Calculated properties

Cu2KRbC4 [#115] by rSCAN → mean atomic volume 23.5 Å^3/atom
Au3In2 [Fddd] by PET-MAD-S 1.6 (machine-learned potential) → mean atomic volume 21.3 Å^3/atom
B20 CoGe, -1.2% biaxial strain parallel to (001) by vdW-DF2 → mean atomic volume 14.0 Å^3/atom
Sn2InAu9 [#187], -3% biaxial strain parallel to (0001) by DFT (PBEsol) → mean atomic volume 19.8 Å^3/atom
Al3Cu5Ni4 [#156] by MACE-MPA-0 (machine-learned potential) → mean atomic volume 11.9 Å^3/atom
SnS3 [#129] by DFT (r2SCAN) → mean atomic volume 21.9 Å^3/atom
W2Si3 [#12] by PET-OMAD-S (machine-learned potential) → mean atomic volume 15.0 Å^3/atom
Cu8Pd2CoMn [#107] by DFT (r2SCAN) → mean atomic volume 12.3 Å^3/atom
AlCa2LiSe4 [#82] by rSCAN → mean atomic volume 28.8 Å^3/atom
Al6Ga2Mn [#189], uniaxial [0001] strain of -1% by hybrid DFT (HSE06) → mean atomic volume 15.4 Å^3/atom
C6H10Cl4N4Pt [P-1] by r2SCAN+rVV10 → mean atomic volume 12.1 Å^3/atom; vs experiment: volume 12.15 Å³/atom (293 K, diffraction)
gray As [#166], uniaxial [1-100] strain of -1% by DFT-LDA → mean atomic volume 20.4 Å^3/atom; vs experiment: unstrained As (R-3m): volume 21.30 Å³/atom (4 K, diffraction)
Ga2Au3Sr [#191] by DFT (PBEsol) → mean atomic volume 20.2 Å^3/atom
Pb3O4 [#135], -2% biaxial strain parallel to (100) by DFT (PBEsol) → mean atomic volume 18.4 Å^3/atom; vs experiment: unstrained Pb3O4 (P42/mbc): volume 18.20 Å³/atom (293 K, diffraction)
PtYCd2 [#63] by r2SCAN+SOC → mean atomic volume 21.7 Å^3/atom
Al5Ni4Co [#156], at 8 gigapascals by DFT (PBEsol) → mean atomic volume 11.9 Å^3/atom